First-principles data

* Ga$_3$NSb$_2$ (No. 25), on the lattice of Ga3NAs2: TASK calculated energy gap 0.00 eV
* ZnGe4O9 (C2): HSE06 calculated energy gap 3.97 eV
* tetragonal lead titanate: mBEEF (remark: doubtful: it relaxed to a cell whose proportions differ from the given one's by over 8%) calculated energy gap 2.42 eV
* Li$_3$TaO$_4$ (lithium orthotantalate) (No. 12), +2% biaxial strain in the (001) plane, other dimensions held: DSH calculated energy gap 5.75 eV [experiment: unstrained Li3TaO4 (alloy, Fm-3m): band gap = 4.65 eV]
* Al$_3$PtNb$_2$ (No. 65), +2% biaxial strain in the (001) plane: WC calculated energy gap 0.00 eV
* Cd$_2$Si$_3$GeO$_{10}$ (No. 2): DD-r²SCANH calculated energy gap 6.32 eV
* Cs2Cu2TeSe (Pm): DD-PBE0 calculated energy gap 3.30 eV
* Cu$_2$NiMn (No. 139), on the lattice of MnPtCu2: HSE06 calculated energy gap 0.00 eV
* GaB$_3$Sb$_2$As$_2$ (No. 8): SOGGA calculated energy gap 0.00 eV
* BiAuRbCs (No. 40), on the lattice of CsKAuBi: CAM-B3LYP calculated energy gap 3.75 eV
* ordered AlP$_{0.4}$As$_{0.6}$ (No. 119), at 1.5 GPa: PBEsol calculated energy gap 1.27 eV
* RhZnScO$_4$ (No. 74), +0.75% biaxial strain in the (100) plane: GW (G₀W₀@PBE) calculated energy gap 1.79 eV
* spinel cadmium indate (No. 227), -2% biaxial strain in the (110) plane: HSE06 calculated energy gap 2.57 eV
* Au$_3$RhV$_4$ (No. 139), on the lattice of Ta4RhAu3: HSE12 calculated energy gap 0.00 eV
* Al$_2$CuPt$_3$ (No. 123), on the lattice of Rh3CuAl2: HSEsol+SOC calculated energy gap 0.00 eV
* beta-cristobalite-type germanium dioxide (No. 122), +3% biaxial strain in the (001) plane, other dimensions held: GW (G₀W₀@r²SCAN) calculated energy gap 6.85 eV [experiment: unstrained GeO2 (rutile, P42/mnm): band gap = 4.68 eV]
* PbTe (lead telluride) (No. 194), +1.6% uniaxial strain along [11-20]: LDA calculated energy gap 0.00 eV [experiment: unstrained PbTe (face-centred cubic): band gap = 0.29 eV]
* Al$_2$Ga$_4$As$_5$Sb (No. 156): r2SCAN calculated energy gap 0.34 eV
* Ba2AuP (Fm-3m), +0.75% biaxial strain in the (111) plane: HSE06 calculated energy gap 1.01 eV
* alpha-B (R-3m), at 10 GPa: WC calculated energy gap 1.25 eV [experiment: B (phase not stated) at ambient pressure: band gap = 1.6 eV (298 K, indirect)]
* Y2AlInO6 (Cm), -2% biaxial strain in the (100) plane: N12-SX calculated energy gap 4.74 eV
* PtSnS$_2$TeSe (No. 12): N12-SX calculated energy gap 1.21 eV
* NbTeSe4 (C2/c): LDA calculated energy gap 0.00 eV
* TaRhPt2 (P4/mmm): LDA (VWN) calculated energy gap 0.00 eV
* Ga7Al (P-6m2): HSE06 calculated energy gap 0.00 eV
* SnTiSr$_2$O$_6$ (No. 87): WC calculated energy gap 2.82 eV
* Na$_2$RbP (No. 166), on the lattice of RbNa2As: HSE06 calculated energy gap 0.70 eV
* Ta$_2$TiCN$_2$ (No. 164): HSEsol calculated energy gap 0.00 eV
* Cd8S6SeTe (R3m): PBEsol calculated energy gap 0.00 eV
* Mo$_2$W$_2$ZrC$_5$ (No. 156), on the lattice of TaW2Mo2C5: OFR2 calculated energy gap 0.00 eV
* Be4IrAl (F-43m): HSE06 calculated energy gap 1.19 eV
* La$_2$GeTiO$_6$ (No. 148): HSE06 calculated energy gap 2.36 eV